DFT results

V2Al5Ge5 (Cmcm), axes a < c < b
functional: r²SCAN
cell parameter a: 5.375 Å
b lattice parameter: 12.847 Å
unit-cell parameter c: 11.379 Å
measured: a = 5.407, b = 12.978, c = 11.362 Å (293 K, diffraction, on the paper's own axes)

Ta3Be2 (P4/mbm)
functional: r²SCAN
cell parameter a: 6.496 Å
unit-cell parameter c: 3.334 Å
measured: a = 6.5, c = 3.32 Å (U3Si2 type)

LuPd3 (Pm-3m)
functional: r²SCAN
cell parameter a: 4.049 Å
measured: a = 4.029 Å (diffraction)

Ca-substituted wurtzite AlN, 12.5% on cation sites, with 4.17% of N sites vacant to compensate, stress-free, one quasi-random Al42Ca6N46 cell
functional: HSE06
remark: not checked against measurements
a-axis lattice constant: 3.180 Å
c lattice parameter: 5.009 Å